Computed values

| Crystal | Space group | System | Method | Remark | Result | measured |
|---|---|---|---|---|---|---|
| trigonal Cr₂NaK₃O₈ | P3̄m1, #164 | ε_[0001] = +2%, uniaxial | SevenNet-0 (machine-learned potential) | - | volume 17 Å³/atom | unstrained Cr2NaK3O8 (P-3m1): volume 15.96 Å³/atom (diffraction) |
| hexagonal WPCl | P6̄m2, #187 | - | WC | - | density of states within about 0.2 eV of the Fermi level 0.669 states/eV per atom | - |
| rhombohedral bismuth telluride | R3̄m, #166 | +2% biaxial strain parallel to (0001) | r2SCAN+rVV10 | - | energy relative to the unstrained cell 5.534 meV/atom; mean in-plane stress, positive in tension 1.250 GPa | - |
| orthorhombic Al₃GaAs₄ | Amm2, #38 | -2.4% biaxial strain parallel to (100) | GW (G₀W₀@PBE) | - | calculated smallest direct gap 1.661 eV | unstrained Ga0.25Al0.75As (alloy, F-43m): smallest direct gap 2.42 eV (300 K, Schottky barrier photoresponse) |
| tetragonal silicon disulfide | I4̄2d, #122 | +1.6% biaxial strain in (001), no Poisson relaxation | WC | - | energy relative to the unstrained cell 0.987 meV/atom; mean in-plane stress, positive in tension 0.748 GPa | - |
| monoclinic Ga₈P₇Sb | Cm, #8 | ε_[010] = +1.5%, uniaxial | GLLB-SC | - | mean electron mass 0.17 m_e | - |
| hexagonal GaI₃O₉ | P6₃, #173 | +2.4% biaxial strain parallel to (0001) | PBE | - | energy relative to the unstrained cell 2.881 meV/atom; mean in-plane stress, positive in tension 1.407 GPa | - |
| monoclinic ZrHfSi₂ | P2₁/m, #11 | +0.5% biaxial strain parallel to (001) | PBE | - | density of states within about 0.2 eV of the Fermi level 0.242 states/eV per atom; energy relative to the unstrained cell 0.675 meV/atom; mean in-plane stress, positive in tension 1.352 GPa | - |
| trigonal AlAuTe₂ | P3m1, #156 | -2.4% biaxial strain parallel to (0001) | MACE-MPA-0 (machine-learned potential) | - | energy relative to the unstrained cell 6.558 meV/atom; mean in-plane stress, positive in tension -1.412 GPa | - |
| CrTaC2 | R-3m | spins alternating (0001) planes | PBE | - | volume 10 Å³/atom | - |
| fcc cobalt | - | - | vdW-DF-cx | - | elastic constant C12 187.7 GPa; elastic constant C44 159.9 GPa; largest spin moment on one atom 1.606 μB | C12 160 GPa (298 K), C44 92 GPa (298 K); Co (cubic close-packed (fcc), nanocrystalline, Fm-3m): ordered moment 1.8 μB (film, 21.6 nm, for Co, 300 K, SQUID magnetometry) |
| ZrSiC2 | R3m | +0.8% uniaxial strain along [0001] | PBEsol | - | calculated smallest direct gap 0.958 eV | - |
| monoclinic ZrHf₂Se₄Te₂ | C2/m, #12 | - | rVV10 | - | volume 28 Å³/atom | - |
| rhombohedral AlLa₂ScO₆ | R3, #146 | - | SevenNet-l3i5 (machine-learned potential) | - | shear modulus (Hill average) 47.48 GPa; Young's modulus (Hill average) 124.8 GPa; elastic constant C11 229.9 GPa; elastic constant C12 94.45 GPa; elastic constant C13 51.58 GPa; elastic constant C33 173.0 GPa | - |
| Ti₂CGe MAX phase | - | - | PBEsol | doubtful | density of states within about 0.2 eV of the Fermi level 0.392 states/eV per atom | - |
| Cd4ZnSe2Te3 | Imm2 | - | Stillinger-Weber (force field) | - | bulk modulus 48 GPa | - |
| Sr4ICl7 | Pm | - | LDA | - | mean distance from the Sr site to its 9 nearest neighbours 3.066 Å | - |
| HfZrTi2Nb2N6 | P3m1 | -2.4% biaxial strain in the (0001) plane | MACE-MPA-0 (machine-learned potential) | - | volume 11 Å³/atom | - |
| trigonal bismuth chloride | P3̄, #147 | - | PBE+D3(BJ) | - | volume 34 Å³/atom | BiCl3 (Pna21): volume 27.58 Å³/atom (diffraction) |
| hexagonal SiGe | P6₃/mmc, #194 | - | optB86b-vdW | doubtful: it includes the strain energy of another functional's geometry | energy of formation 0.3 eV/atom | - |
| orthorhombic ZrHf₃O₈ | Cmmm, #65 | - | PBEsol | - | lowest optical phonon at the zone centre (negative if imaginary) -211.4 cm⁻¹ | - |
| WMoCo6 | P-6m2 | - | vdW-DF2 | - | calculated band gap 0.0 eV | - |
| trigonal SnTaS₂Se₂ | P3m1, #156 | -0.8% biaxial strain parallel to (0001) | optB88-vdW | doubtful | energy relative to the unstrained cell 1.285 meV/atom | - |
| ZrTi2NiSi4 | Pm | - | r2SCAN | - | density of states within about 0.2 eV of the Fermi level 0.514 states/eV per atom | - |
| alpha-cesium lead triiodide | Pm3̄m, #221 | under 4 GPa | PBE | - | lattice constant a 6.035 Å; density 5.446 g/cm³; mean distance to the nearest neighbour 3.267 Å; shortest distance from I to its first shell of neighbours 3.017 Å; longest distance from I to its first shell of neighbours 3.017 Å; change in volume -16.10 % | CsPbI3 (cubic perovskite, Pm-3m) at ambient pressure: a = 6.289 Å |
| monoclinic HfSnSiO₆ | P2, #3 | ε_[010] = -3%, uniaxial | PBEsol | - | mean electron mass 0.80 m_e | - |
| rhombohedral Al₂PAs | R3m, #160 | - | LDA | - | elastic constant C13 43.92 GPa; elastic constant C33 159.5 GPa; elastic constant C44 38.79 GPa; Poisson's ratio (Hill average) 0.273; Vickers hardness (empirical estimate) 6.670 GPa; longitudinal speed of sound in a polycrystal 6.712 km/s | - |
| cubic Ca₃AsSb | Pm3̄m, #221 | ε_[110] = -1.2%, uniaxial | PET-OMat-S (machine-learned potential) | without LO-TO splitting | top optical phonon 309 cm-1 | - |
| HfSnO4 | P-4m2 | - | PBEsol | - | energy of formation -2.6 eV/atom | - |
| Ga2S2Te | I41md | - | PBE+D3(BJ) | - | calculated band gap 2.1 eV | - |
| tetragonal AgRbF₃ | I4/mcm, #140 | - | PBE | - | volume 17 Å³/atom | volume 16.94 Å³/atom (diffraction) |
| trigonal CSi₂ | P3m1, #156 | - | PBE | - | energy of formation 0.5 eV/atom | - |